Within a hybrid's calculation of manganese's light (HSE06 ΔSCF on r2SCAN+U's structure, scaled to measurement), BaCdS₂ (space group Pnma) is found to have a photon energy of Mn(II) emission of 2.149 eV.